Calculated properties

Crystal & Symmetry & Case & Functional & Remark & Result & experimental value \\
\hline
Os$_2$YP$_2$ & No. 139 & - & HSE12s & - & density of states within about 0.2 eV of the Fermi energy 0.208 states/eV per atom & - \\
GeSb$_2$S$_4$ & No. 166 & - & r2SCAN+rVV10 & - & lattice parameter along the a axis 3.865 Å; cell length c 37.28 Å; crystallographic density D$_x$ 4.590 g/cm³; mean NN distance 2.673 Å; shortest Ge–X distance (X in the first shell) 2.703 Å; distance from germanium to the furthest atom in its first coordination sphere 2.703 Å & - \\
ZnHgCd$_2$Te$_4$ & No. 156 & applied [0001]–[11-20] shear of +6.75% & PBEsol+U & doubtful: the gap is so narrow that the bands may be crossed or inverted & computed E$_{gap}$ 0.12 eV & - \\
Al$_2$SrO$_4$ & No. 62 & pressurized to 10 GPa & WC & - & computed direct gap E$_g$,dir 4.486 eV & Al2SrO4 (P21) at ambient pressure: band gap = 6.5 eV \\
Al$_2$NP & No. 160 & (0001)-plane biaxial strain: -1.2% & SCAN0 & - & computed direct gap E$_g$,dir 1.126 eV & - \\
TaAs & No. 71 & - & GGA-PBEsol & - & resistivity ρ at 300 K 31.4 μΩ·cm & TaAs (I41md): resistivity = 35 μΩ cm (single crystal, 300 K) \\
AlB2-type MnB2 & P6/mmm & -0.75% uniaxial strain along [1-100] & r²SCAN & - & net magnetic moment μ 0.00 μ_B/atom & unstrained MnB2 (AlB2 type, P6/mmm): saturation moment per atom = 0.0833 μB (bulk magnetic measurements) \\
Pd$_2$MgAs & No. 225 & at the lattice parameters of MgPd$_2$Sb & WC & - & density of states within about 0.2 eV of the Fermi energy 0.391 states/eV per atom; average Fermi velocity 5.436 10⁵ m/s & - \\
NiCo$_3$Mo$_2$ & No. 187 & - & r²SCAN & doubtful & E$_{form}$ 0.27 eV atom⁻¹ & - \\
BaSi2 & P6/mmm & - & PBEsol+U & - & V/N 24.2 Å^3/atom & volume = 26.87 Å³/atom (diffraction) \\
GaPtMg$_2$O$_6$ & No. 146 & - & HSE & - & computed E$_{gap}$ 0.00 eV & - \\
TaK$_3$S$_4$ & No. 215 & - & r²SCAN & without LO-TO splitting & top zone-centre optical mode 433 1/cm & - \\
L12 Pt3Ag & Pm-3m & +1.6% uniaxial strain along [001], other dimensions held & rVV10 & - & minimum optical phonon frequency ω$_{min}$ at the Γ point (imaginary modes negative) 107.5 1/cm & - \\
InTlS & No. 63 & - & DFT-LDA & - & V/N 25.7 Å^3/atom & - \\
SiSSe & No. 12 & - & rVV10 & without LO-TO splitting & top zone-centre optical mode 539 1/cm & - \\
Al$_2$AgLiSe$_3$Te & No. 1 & - & PET-MAD-S 1.6 (machine-learned potential) & - & E$_{form}$ -0.91 eV atom⁻¹ & - \\
ε-TiO & - & - & GGA-PBEsol & - & minimum optical phonon frequency ω$_{min}$ at the Γ point (imaginary modes negative) 253.6 1/cm & - \\
ScAgS$_2$ & No. 122 & - & WC & - & hole effective mass (harmonic mean over directions) 1.069 m_0; highest Γ-point phonon frequency of the simulation cell 359.3 1/cm & - \\
AuRb$_4$HCl$_2$ & No. 10 & - & r2SCAN+D3(BJ)-ATM & - & minimum optical phonon frequency ω$_{min}$ at the Γ point (imaginary modes negative) 29.90 1/cm; mean high-frequency relative permittivity 2.706; directionally averaged long-wavelength refractive index 1.645 & - \\
alpha-Ta$_2$C & - & (11-20) in-plane biaxial strain of +1.6%, no out-of-plane cell relaxation & HSE & - & computed E$_{gap}$ 0.00 eV & unstrained Ta2C (P-3m1): band gap = 0 eV (a metal, no gap) \\
AlFe$_2$Zr$_2$ & No. 71 & -3% uniaxial strain parallel to [100] & r²SCAN & - & V/N 16.0 Å^3/atom & - \\
Mo$_2$W$_4$HfTa & No. 115 & - & HSE & - & computed E$_{gap}$ 0.00 eV & - \\
Pb$_5$S$_2$Se$_3$ & No. 139 & (001)-plane biaxial strain: -1.5% & r²SCAN & - & computed E$_{gap}$ 0.52 eV & - \\
SrCd2C3N6 & C2/m & - & TASK & - & hole effective mass (harmonic mean over directions) 1.276 m_0 & - \\